Calculations on MoP (P-6m2) (at 16 gigapascals) with DFT-PBEsol yield a phonon-limited basal-plane resistivity at 300 K of 9.355 μΩ·cm, a ρ$_{ph}$(300 K) along c of 6.819 μΩ·cm, a total EPC strength λ of 0.254 and an electron MFP at 300 K of 13.35 nm.
Calculations on NiAs-type SnCu (uniaxial [0001] strain of +2%) with DFT-PBEsol yield a phonon-limited basal-plane resistivity at 300 K of 5.231 μΩ·cm, a ρ$_{ph}$(300 K) along c of 6.950 μΩ·cm, a total EPC strength λ of 0.330 and an electron MFP at 300 K of 16.35 nm.
With DFT-PBEsol, we obtain for CaF2-type CoSi$_{2}$ (uniaxial strain ∥ [001]: -3%, transverse dimensions constant) a phonon-limited basal-plane resistivity at 300 K of 8.199 μΩ·cm, a ρ$_{ph}$(300 K) along c of 8.739 μΩ·cm, a total EPC strength λ of 0.364 and an electron MFP at 300 K of 11.54 nm. Experimentally, unstrained CoSi2 (Fm-3m) has a resistivity of 15 μΩ cm (single crystal, 298 K, high residual resistivity from defects) and a resistivity of 17.2 μΩ cm (single crystal, 298 K, high residual resistivity from defects).
Calculations on fcc Ir (Fm-3m) (under biaxial strain of -3% in the (001) plane) with DFT-PBEsol yield a phonon-limited basal-plane resistivity at 300 K of 4.008 μΩ·cm, a ρ$_{ph}$(300 K) along c of 3.666 μΩ·cm, a total EPC strength λ of 0.387 and an electron MFP at 300 K of 9.945 nm. Experiment gives unstrained Ir (Fm-3m) a resistivity of 5.1 μΩ cm (295 K, residual resistivity subtracted) and an electron–phonon coupling constant of 0.34 (by McMillan's formula, from Tc and Debye temperature with mu* = 0.13). Experiment gives unstrained Ir (fcc, Fm-3m) a resistivity of 5.1 μΩ cm (293 K).
With DFT-PBEsol, we obtain for L11 PtCu a phonon-limited basal-plane resistivity at 300 K of 2.718 μΩ·cm, a ρ$_{ph}$(300 K) along c of 4.782 μΩ·cm, a total EPC strength λ of 0.144 and an electron MFP at 300 K of 28.32 nm.
With DFT-PBEsol, we obtain for sudburyite (PdSb) a phonon-limited basal-plane resistivity at 300 K of 13.87 μΩ·cm, a ρ$_{ph}$(300 K) along c of 15.91 μΩ·cm and an electron MFP at 300 K of 7.597 nm.
With DFT-PBEsol, we obtain for beta-LiAl (Fd-3m) (uniaxial [111] strain of +3%) a phonon-limited basal-plane resistivity at 300 K of 31.96 μΩ·cm, a ρ$_{ph}$(300 K) along c of 25.15 μΩ·cm, a total EPC strength λ of 0.277 and an electron MFP at 300 K of 14.16 nm. Measurements on unstrained LiAl (NaTl type, Fd-3m) find a resistivity of 10 μΩ cm (approximate value).
Calculations on alpha-Pt$_{2}$Si with DFT-PBEsol yield a phonon-limited basal-plane resistivity at 300 K of 4.701 μΩ·cm, a ρ$_{ph}$(300 K) along c of 3.506 μΩ·cm, a total EPC strength λ of 0.264 and an electron MFP at 300 K of 35.94 nm. When Pt2Si (I4/mmm) is measured, the resistivity is 35.2 μΩ cm (film, 295 K, four-point probe).
Calculations on bcc V (+1% biaxial strain parallel to (001), zero out-of-plane strain) with DFT-PBEsol yield a phonon-limited basal-plane resistivity at 300 K of 25.78 μΩ·cm, a ρ$_{ph}$(300 K) along c of 25.46 μΩ·cm and an electron MFP at 300 K of 1.531 nm. Experiment gives unstrained V (Im-3m) a resistivity of 20 μΩ cm (293 K) and a resistivity of 19.7 μΩ cm (293 K).
With DFT-PBEsol, we obtain for RhAl (P6$_{3}$/mmc) a phonon-limited basal-plane resistivity at 300 K of 11.00 μΩ·cm, a ρ$_{ph}$(300 K) along c of 6.608 μΩ·cm, a total EPC strength λ of 0.318 and an electron MFP at 300 K of 9.268 nm.
With DFT-r2SCAN, we obtain for rutile-type IrO$_{2}$ (under biaxial strain of +2.4% in the (001) plane) a phonon-limited basal-plane resistivity at 300 K of 8.773 μΩ·cm, a ρ$_{ph}$(300 K) along c of 15.70 μΩ·cm, a total EPC strength λ of 0.181 and an electron MFP at 300 K of 12.97 nm. In the lab, unstrained IrO2 (rutile, P42/mnm) shows a resistivity of 28 μΩ cm (single crystal, in the basal plane, 300 K, resistivity) and a resistivity of 49 μΩ cm (single crystal, along c, 300 K, resistivity).
Calculations on hcp Hf (P6$_{3}$/mmc) (under biaxial strain of +1% in the (0001) plane) with DFT-PBEsol yield a phonon-limited basal-plane resistivity at 300 K of 30.56 μΩ·cm, a ρ$_{ph}$(300 K) along c of 29.16 μΩ·cm, a total EPC strength λ of 0.424 and an electron MFP at 300 K of 4.952 nm. As measured, unstrained Hf (P63/mmc) has an electron–phonon coupling constant of 0.34 (by McMillan's formula, from Tc and Debye temperature, mu* = 0.13). As measured, unstrained Hf (hexagonal, P63/mmc) has a resistivity of 32 μΩ cm (single crystal, in the basal plane, 273 K) and a resistivity of 32.7 μΩ cm (single crystal, along c, 273 K).
Calculations on Ag (Fm-3m) (+1.5% biaxial strain parallel to (001), zero out-of-plane strain) with DFT-r2SCAN yield a phonon-limited basal-plane resistivity at 300 K of 2.051 μΩ·cm, a ρ$_{ph}$(300 K) along c of 2.041 μΩ·cm, a total EPC strength λ of 0.159 and an electron MFP at 300 K of 43.53 nm. In experiments on unstrained Ag (Fm-3m), the resistivity is 1.6 μΩ cm (bulk), the resistivity is 1.59 μΩ cm (bulk) and the electron–phonon coupling constant is 0.1 (point-contact (transport-like) lambda, free-electron model, point-contact spectroscopy).
With DFT-r2SCAN, we obtain for bcc Li (under biaxial strain of -3% in the (001) plane) a phonon-limited basal-plane resistivity at 300 K of 10.23 μΩ·cm, a ρ$_{ph}$(300 K) along c of 9.409 μΩ·cm, a total EPC strength λ of 0.441 and an electron MFP at 300 K of 12.38 nm. When unstrained Li (Im-3m) is measured, the resistivity is 8.47 μΩ cm (273 K) and the resistivity is 8.47 μΩ cm (273 K, electrical conductivity). When unstrained Li (phase not stated) is measured, the electron–phonon coupling constant is 0.41 (empirical, from tunnelling, Tc and specific heat).
Calculations on NbGa$_{3}$ (I4/mmm) (+1.5% biaxial strain parallel to (001), zero out-of-plane strain) with DFT-PBEsol yield a phonon-limited basal-plane resistivity at 300 K of 26.35 μΩ·cm, a ρ$_{ph}$(300 K) along c of 27.21 μΩ·cm, a total EPC strength λ of 0.123 and an electron MFP at 300 K of 22.50 nm.
Calculations on WC-type NbN (P-6m2) with DFT-PBEsol (remark: doubtful) yield a phonon-limited basal-plane resistivity at 300 K of 27.41 μΩ·cm, a ρ$_{ph}$(300 K) along c of 39.01 μΩ·cm, a total EPC strength λ of 0.101 and an electron MFP at 300 K of 21.27 nm. In experiments on NbN (Fm-3m), the electron–phonon coupling constant is 0.906 (by McMillan's formula). In experiments on NbN (phase not stated), the resistivity is 78 μΩ cm and the resistivity is 60 μΩ cm (293 K).
With DFT-PBEsol, we obtain for ZrTi$_{2}$C$_{3}$ (I4/mmm) a phonon-limited basal-plane resistivity at 300 K of 22.77 μΩ·cm, a ρ$_{ph}$(300 K) along c of 19.20 μΩ·cm, a total EPC strength λ of 0.195 and an electron MFP at 300 K of 18.47 nm.
With DFT-r2SCAN, we obtain for MoVN$_{2}$ (P-6m2) a phonon-limited basal-plane resistivity at 300 K of 11.68 μΩ·cm, a ρ$_{ph}$(300 K) along c of 162.8 μΩ·cm, a total EPC strength λ of 0.323 and an electron MFP at 300 K of 7.370 nm.
Calculations on SrZn$_{5}$ (P6/mmm) with DFT-r2SCAN yield a phonon-limited basal-plane resistivity at 300 K of 18.32 μΩ·cm, a ρ$_{ph}$(300 K) along c of 11.21 μΩ·cm, a total EPC strength λ of 0.485 and an electron MFP at 300 K of 8.973 nm.
With DFT-PBEsol, we obtain for Nb$_{2}$AlC MAX phase (at 6 gigapascals) a phonon-limited basal-plane resistivity at 300 K of 10.29 μΩ·cm, a ρ$_{ph}$(300 K) along c of 52.68 μΩ·cm, a total EPC strength λ of 0.317 and an electron MFP at 300 K of 10.02 nm. Experimentally, Nb2AlC (P63/mmc) at ambient pressure has a resistivity of 39 μΩ cm (295 K) and a resistivity of 29 μΩ cm (300 K).
With DFT-r2SCAN, we obtain for LiPd (P-6m2) (remark: doubtful) a phonon-limited basal-plane resistivity at 300 K of 2.299 μΩ·cm and a total EPC strength λ of 0.113.
With DFT-PBEsol, we obtain for AlB2-type NbB$_{2}$ (P6/mmm) (uniaxial [0001] strain of +1%) (remark: doubtful) a phonon-limited basal-plane resistivity at 300 K of 8.781 μΩ·cm, a ρ$_{ph}$(300 K) along c of 8.938 μΩ·cm and a total EPC strength λ of 0.702. Experimentally, unstrained NbB2 (C32, hexagonal, P6/mmm) has a resistivity of 12 μΩ cm. Experimentally, unstrained NbB2 (P6/mmm) has a resistivity of 32 μΩ cm (300 K) and an electron–phonon coupling constant of 0.36 (polycrystal, by McMillan's formula, McMillan formula from calorimetric Tc and Debye temperature).
Calculations on HfZrCO (P4/mmm) (fixed HfZrCN cell) with DFT-PBEsol yield a phonon-limited basal-plane resistivity at 300 K of 21.26 μΩ·cm, a ρ$_{ph}$(300 K) along c of 19.41 μΩ·cm, a total EPC strength λ of 0.829 and an electron MFP at 300 K of 4.688 nm.
Calculations on BaAu5 (P6/mmm) with DFT-PBEsol yield a phonon-limited basal-plane resistivity at 300 K of 37.09 μΩ·cm, a ρ$_{ph}$(300 K) along c of 12.64 μΩ·cm, a total EPC strength λ of 0.461 and an electron MFP at 300 K of 6.896 nm.